Calculated properties

Cd3ZnO4 (space group C2/m) by PBE+D3(BJ) => theoretical energy gap 0.00 eV [expt.: Cd3ZnO4 (alloy, Fm-3m): optical gap = 2.8 eV]
YAl3N4 (space group Cmmm) by PBEsol => theoretical energy gap 1.64 eV
ZrTiN2 (space group P-6m2), (11-20) face, t_film = 4.6 Å by r2SCAN => theoretical energy gap 0.00 eV
MoSSe (space group P-3m1) by LDA (VWN) => theoretical energy gap 0.47 eV [expt.: MoSSe (P3m1): band gap = 1.96 eV (film, 1 layer, 13 K, scanning tunnelling spectroscopy)]
TlGaSSe (space group P3m1), sheet, 4-layer by LDA => theoretical energy gap 0.00 eV
RbBH4, (001) film, slab thickness of about 10 Å, surface indexed in the ordered cell by PBE => theoretical energy gap 5.60 eV
TiSi, (001) film, thickness ≈ 10 Å, C substituted for the outermost Si by PBE => theoretical energy gap 0.00 eV
Be2Mg3O5 (space group Imm2) by HSE06@PBE => theoretical energy gap 5.82 eV
hexagonal close-packed Ir, (10-10) face, t_film = 11.8 Å by r2SCAN => theoretical energy gap 0.00 eV [expt.: bulk Ir (fcc, Fm-3m): band gap = 0 eV (a metal, no gap)]
In2PBr (space group Pmn21), (100) face, t_film = 6.2 Å by HSE06@PBE => theoretical energy gap 0.65 eV
Na2CuO2 (space group Immm), (010) face, t_film = 6.8 Å by RPBE => theoretical energy gap 0.00 eV
CdCl2 (space group R-3m), sheet, 2-layer by rev-vdW-DF2 => theoretical energy gap 3.61 eV [expt.: bulk CdCl2 (R-3m): band gap = 6.4 eV (single crystal, near-normal-incidence reflectance)]
K2PdCl6 (space group Fm-3m), (111) face, t_film = 5.7 Å by HSE06@PBE => theoretical energy gap 2.71 eV
TlAlBr4 (space group C2/m), sheet, 2 layers by PBE0@PBE => theoretical energy gap 4.15 eV
In5GaN6 (space group P31m), (10-10) face, t_film = 15.6 Å by HSE06 => theoretical energy gap 1.18 eV
SrNi2Ge2 (space group I4/mmm), (101) surface, 7.7 Å film by PBE => theoretical energy gap 0.00 eV [expt.: bulk SrNi2Ge2 (ThCr2Si2 type, I4/mmm): band gap = 0 eV (a metal, no gap)]
Hf5ZrN6 (space group C2/m), (100) face, t_film = 20.3 Å by r2SCAN => theoretical energy gap 0.00 eV
V3AsP2 (space group Cmcm) by WC => theoretical energy gap 0.00 eV
α-quartz SiO2 (space group P3221), (0001) face, t_film = 7.3 Å by PBE0@PBE => theoretical energy gap 6.31 eV [expt.: bulk SiO2 (quartz, P3121): band gap = 9.0 eV (approximate)]
SnGe (space group Fmmm) by r2SCAN => theoretical energy gap 0.00 eV
MgZnO2 (space group Pmc21), (010) surface, 17.0 Å film by PBE => theoretical energy gap 2.03 eV [expt.: Mg0.5Zn0.5O (alloy): band gap = 4.5 eV (film, metastable solid solution)]
In6P4SbAs (space group C2) by PBEsol => theoretical energy gap 0.00 eV
TaPO5 (space group P4/nmm) by LAK => theoretical energy gap 4.53 eV
YScInN3 (space group Imm2), (010) face, t_film = 4.7 Å by HSE06 => theoretical energy gap 2.24 eV